* (11-20) HgCdSSe surface (P3m1, #156), 8.5 Å thin film: DFT-r2SCAN conduction band minimum below the vacuum level 4.44 eV
* (001) Cu3Ni surface (Pmmn, #59), 17.2 Å thin film: MACE-MPA-0 (machine-learned potential) γ_surf 1.41 J/m2
* platinum(II) sulfide (PtS) (Fm-3m, #225): SevenNet-l3i5 (machine-learned potential) atomic volume 16.6 Å^3/atom [observed: PtS (P42/mmc): volume 18.36 Å³/atom (diffraction)]
* WZn3N4 (Pmn21, #31): r2SCAN0 calculated widest gap in the density of states around E_F 4.923 eV, calculated energy gap between occupied and unoccupied states 4.923 eV [observed: band gap 4.0 eV (powder, diffuse reflectance)]
* WV2HfN2 (P4mm, #99), phosphorus replacing nitrogen (P_N) (next to 4 Hf, 1 V and 1 W), dopant: P, 25%: DFT-PBEsol N(E) within ~0.4 eV of E_F 0.638 states/eV per atom
* Sc3GeN2 (P63/mmc, #194), neutral interstitial nitrogen (N_i), 36-atom cell, μ_i = μ_i(pure element): MS-B86bl (remark: doubtful: it includes the strain energy of another functional's geometry) E_f 0.50 eV
* (11-20) MnLa2MgO6 surface (R-3, #148), 5.5 Å thin film: DFT-r2SCAN conduction band minimum below the vacuum level 4.27 eV
* Mg2SeS (Fmm2, #42): PET-MAD-S 1.6 (machine-learned potential) shear modulus (VRH average) 7.84 GPa, Hill Young's modulus E_H 21.98 GPa, energy of mixing ΔE_mix (reference states: MgSe and MgS, both in space group I-43m) 1.167 meV/atom, Poisson's ratio (Voigt–Reuss–Hill average) 0.402, polycrystalline P-wave velocity 4.708 km s⁻¹, transverse elastic wave velocity in the polycrystal 1.907 km s⁻¹
* Pt2Ti2SSe7 (P3m1, #156): DFT (LDA) N(E) within ~0.4 eV of E_F 0.373 states/eV per atom
* Ga6Pt4Ca (P-6m2, #187), silver replacing platinum (Ag_Pt) (10-fold site), 1 of 12 replaced: DFT-r2SCAN (remark: doubtful) ΔE_sub 1.63 eV
* NiPd4Co5 (P3m1, #156): EAM (force field) shear modulus (VRH average) 56.04 GPa, Hill Young's modulus E_H 151.7 GPa, C11 263.3 GPa, C12 154.6 GPa, C13 115.4 GPa, C33 261.3 GPa
* (100) Ga4V2Er surface (I4/mmm, #139), 9.8 Å thin film: DFT-PBEsol mean nearest-neighbour distance 2.603 Å, film thickness measured between the outermost atomic centers 9.112 Å, separation of the closest pair of atoms 2.401 Å